{"compound": "CsKBr2", "space_group": "No. 164", "system": "+1.5% biaxial strain in the (0001) plane", "method": "DFT-PBEsol", "strain normal to the (0001) plane [%]": -1.032}
{"compound": "ZrWVC3", "space_group": "No. 156", "method": "PET-OMAD-S (machine-learned potential)", "volume [Å³/atom]": 10.5}
{"compound": "ScAlO3", "space_group": "No. 161", "method": "DFT-r2SCAN", "remark": "doubtful", "electron effective mass [m_e]": 2.71}
{"compound": "Mg2La", "space_group": "P63/mmc", "method": "MACE-MPA-0 (machine-learned potential)", "volume [Å³/atom]": 28.1, "measured": "Mg2La (Fd-3m): volume = 28.49 Å³/atom (295 K, diffraction)"}
{"compound": "Si2CGe", "space_group": "No. 31", "system": "+0.75% biaxial strain in the (001) plane", "method": "TPSS", "calculated band gap [eV]": 0.00}
{"compound": "Ce2TeS", "space_group": "P4/mmm", "system": "+0.5% biaxial strain in the (100) plane", "method": "DFT-PBEsol", "lattice constant c [Å]": 5.995, "density [g/cm³]": 6.858, "mean distance to the nearest neighbour [Å]": 2.980, "shortest distance from S to its first shell of neighbours [Å]": 2.980, "longest distance from S to its first shell of neighbours [Å]": 2.998, "strain normal to the (100) plane [%]": -0.376}
{"compound": "rhombohedral KNbO3", "space_group": "R3m", "system": "-1% uniaxial strain along [0001]", "method": "DFT-PBE", "lattice constant a [Å]": 5.745, "lattice constant c [Å]": 6.989, "density [g/cm³]": 4.489, "mean distance to the nearest neighbour [Å]": 2.071, "shortest distance from Nb to its first shell of neighbours [Å]": 1.896, "longest distance from Nb to its first shell of neighbours [Å]": 1.896, "measured": "unstrained KNbO3 (distorted perovskite, Amm2): density = 4.62 g/cm³"}
{"compound": "HfSSe", "space_group": "P3m1", "system": "P3m1 order with 25% unlike pairs", "method": "MACE-MPA-0+D3(BJ) (machine-learned potential)", "formation energy [eV/atom]": -1.54}
{"compound": "YSc2Ga3N6", "space_group": "No. 12", "method": "DFT-PBE", "volume [Å³/atom]": 11.7}
{"compound": "fluorite-type HgF2", "method": "DFT (LDA)", "bulk modulus [GPa]": 119, "measured": "bulk modulus = 94.4 GPa (powder, high-pressure X-ray diffraction)"}
{"compound": "MgZnGe2O6", "space_group": "No. 146", "method": "MACE-MPA-0 (machine-learned potential)", "elastic constant C44 [GPa]": 48.76, "Poisson's ratio (Hill average)": 0.302, "longitudinal speed of sound in a polycrystal [km/s]": 6.899, "transverse speed of sound in a polycrystal [km/s]": 3.676, "elastic Debye temperature [K]": 563.7}
{"compound": "Ru2CoNi2Si10", "space_group": "R3m", "method": "DFT (LDA)", "remark": "doubtful: it includes the strain energy of another functional's geometry", "formation energy [eV/atom]": -0.45}
{"compound": "La3YO6", "space_group": "R-3", "system": "-3% biaxial strain in the (0001) plane", "method": "MACE-MPA-0 (machine-learned potential)", "energy relative to the unstrained cell [meV/atom]": 14.95, "mean in-plane stress, positive in tension [GPa]": -4.561}
{"compound": "ZrGeO4", "space_group": "No. 166", "system": "+3.6% shear strain between [1-100] and [0001]", "method": "DFT (LDA)", "calculated band gap [eV]": 4.45}
{"compound": "Sn2FeNbO6", "space_group": "No. 25", "method": "DFT-PBE", "magnetic moment [μB/atom]": 0.50}
{"compound": "CdZnS2", "space_group": "No. 160", "system": "+2.25% shear strain between [11-20] and [1-100]", "method": "DFT-PBE", "mean distance to the nearest neighbour [Å]": 2.406, "shortest distance from Zn to its first shell of neighbours [Å]": 2.346, "longest distance from Zn to its first shell of neighbours [Å]": 2.436}
{"compound": "InAl2P3", "space_group": "No. 156", "method": "WC", "hole mass (harmonic mean over directions) [m_e]": 0.295}
{"compound": "WSTe", "space_group": "P-6m2", "system": "+3% uniaxial strain along [1-100]", "method": "PET-OMat-S+D3(BJ) (machine-learned potential)", "volume [Å³/atom]": 21.1}
{"compound": "Al4PAs2Sb", "space_group": "No. 156", "method": "DFT-HSE06", "calculated band gap [eV]": 1.15}
{"compound": "W7Mo", "space_group": "No. 115", "system": "+2% uniaxial strain along [110]", "method": "EAM (force field)", "energy relative to the unstrained cell [meV/atom]": 6.615, "uniaxial stress, positive in tension [GPa]": 6.444}
{"compound": "MoGeSi", "space_group": "Cmcm", "system": "+2% biaxial strain in the (010) plane", "method": "r²SCAN+rVV10", "remark": "doubtful", "density of states within about 0.2 eV of the Fermi level [states/eV per atom]": 0.090}
{"compound": "PtSb", "space_group": "No. 216", "method": "LAK", "density of states within about 0.2 eV of the Fermi level [states/eV per atom]": 0.701, "mean Fermi velocity [10⁵ m/s]": 7.944, "energy relative to the P63/mmc structure [meV/atom]": 45.51}
{"compound": "In5Al3N8", "space_group": "P3m1", "system": "-0.8% biaxial strain in the (0001) plane", "method": "DFT-PBE", "volume [Å³/atom]": 13.8}
{"compound": "Ba2HfMnO6", "space_group": "No. 123", "method": "DFT-PBE", "remark": "not the ground state", "magnetic moment [μB/atom]": 0.30}